Calculated properties

compound & symmetry & system & theory & remark & result & experiment \\
\hline
cubic Pt3AuAl8 & Pm-3m & - & HSE & doubtful & mixing energy relative to AuAl2 and PtAl2 in the Fm-3m structure -2.265 meV/atom & - \\
SrLiBi & P-6m2 & - & PET-OMat-S (machine-learned potential) & - & formation energy -0.7 eV per atom & - \\
rhombohedral ordered SnS0.2Se0.4Te0.4 & R3m & in the unit cell of Ge5SSe2Te2 & HSE & - & computed electronic band gap 0.0 eV & - \\
Ag2SrSnCl6 & R3 & - & HSE & - & elastic stiffness c13 17.25 GPa; elastic stiffness c33 25.43 GPa; elastic stiffness c44 6.75 GPa; polycrystalline Poisson's ratio ν (Hill average) 0.372; longitudinal acoustic velocity (polycrystalline average) 2.850 km/s; isotropic aggregate V_S 1.286 km/s & - \\
orthorhombic In3SbP2As2 & Amm2 & - & GGA-PBEsol & - & formation energy 0.0 eV per atom & - \\
monoclinic CaSbO2Cl & P21/m & - & HSE & - & computed electronic band gap 4.4 eV & - \\
tetragonal MgGa2PbN4 & I-42m & - & r2SCAN+rVV10 & - & formation energy -0.3 eV per atom & - \\
alpha-magnesium sesquicarbide & - & - & GGA-PBEsol & - & formation energy 0.2 eV per atom & formation enthalpy 79.5 kJ/mol (298 K) \\
BaSr2Cd2O5 & C2/m & - & TM & - & atomic volume 16 Å3/atom & - \\
Na3As & P63/mmc & - & PET-OMAD-S (machine-learned potential) & without LO-TO splitting & ω_max(Γ) 207 cm⁻¹ & - \\
cubic Mg3NSb & Pm-3m & - & HSE & - & computed electronic band gap 1.4 eV & Mg3NSb (Pm-3m): smallest direct gap 1.3 eV (film, 295 K, optical absorption onset) \\
orthorhombic ordered Sr0.5Ca0.5PdO3 & Amm2 & - & r²SCAN & - & harmonic mean of the directional hole effective masses 2.226 m_e; ω_max(Γ) of the simulation cell 633.5 cm⁻¹; mixing energy relative to CaPdO3 and SrPdO3 in the Cmcm structure 7.089 meV/atom & - \\
orthorhombic SrCu2GaSn & Imm2 & - & HSE & - & mean density of states in a window of roughly ±0.2 eV centred on E_F 0.406 states/eV per atom & - \\
tetragonal Ni2As & P4/nmm & - & GGA-PBEsol & - & formation energy -0.3 eV per atom & - \\
tetragonal GdSnN & P4/nmm & P = 1 GPa & GGA-PBEsol & - & net magnetic moment μ 2.2 μB/atom & - \\
tetragonal VNi2Al3 & P4/mmm & - & OFR2 & - & formation energy -0.5 eV per atom & - \\
orthorhombic Cu2GeS2Se & Imm2 & - & r²SCAN & - & mean density of states in a window of roughly ±0.2 eV centred on E_F 0.040 states/eV per atom & - \\
orthorhombic Sn7C & Pmm2 & - & SevenNet-l3i5 (machine-learned potential) & without LO-TO splitting & ω_max(Γ) 413 cm⁻¹ & - \\
cubic Sr3SnSe4 & Pm-3m & - & PET-OMAD-S (machine-learned potential) & - & elastic Debye temperature θ_D 246.4 K & - \\
tetragonal Sc2Au3Cu & P4mm & - & GGA-PBEsol & - & mean density of states in a window of roughly ±0.4 eV centred on E_F 0.346 states/eV per atom; ω_max(Γ) of the simulation cell 257.0 cm⁻¹ & - \\
tetragonal ordered W0.5Mo0.5Pt & P4/mmm & - & GGA-PBEsol & without LO-TO splitting & ω_max(Γ) 195 cm⁻¹ & - \\
Fr2PdH6 & Fm-3m & at 3 GPa & RS-DDH & - & computed electronic band gap 5.4 eV & - \\
trigonal PtTe2 (platinum ditelluride) & P-3m1 & - & rVV10 & - & mean density of states in a window of roughly ±0.4 eV centred on E_F 0.423 states/eV per atom; ω_max(Γ) of the simulation cell 155.4 cm⁻¹ & - \\
monoclinic ordered In0.5Ga0.5P0.5As0.5 & Pm & - & HSE & - & computed minimum direct band gap 1.118 eV & - \\
tetragonal ScHfZnGa & P4mm & - & rev-vdW-DF2 & - & formation energy -0.4 eV per atom & - \\
orthorhombic Nb3CN2 & Amm2 & - & r²SCAN & - & formation energy -1.0 eV per atom & - \\
trigonal In4NAs3 & P3m1 & - & GGA-PBEsol & without LO-TO splitting & ω_max(Γ) 487 cm⁻¹ & - \\
baddeleyite-type NbNO & - & +0.5% (010) biaxial strain & r²SCAN & - & strain-induced change in total energy 0.758 meV/atom; average in-plane stress (tensile positive) 2.279 GPa & - \\
orthorhombic ScPt & Cmcm & - & r2SCAN+rVV10 & - & mean density of states in a window of roughly ±0.2 eV centred on E_F 0.708 states/eV per atom; mean Fermi speed 4.145 10⁵ m/s & - \\
Li4OBr2 & I4/mmm & +2.25% uniaxial strain along [110], other dimensions held & LAK & - & strain-induced change in total energy 1.671 meV/atom; applied uniaxial stress (σ > 0 for tension) 1.606 GPa & - \\
pyrochlore Sc2Si2O7 & Fd-3m & - & HSE & - & atomic volume 9 Å3/atom & Sc2Si2O7 (C2/m): volume 11.47 Å³/atom (diffraction) \\
rhombohedral ordered Mg0.5Hg0.5S & R-3m & +0.5% (0001) biaxial strain & HSE & - & computed electronic band gap 2.6 eV & - \\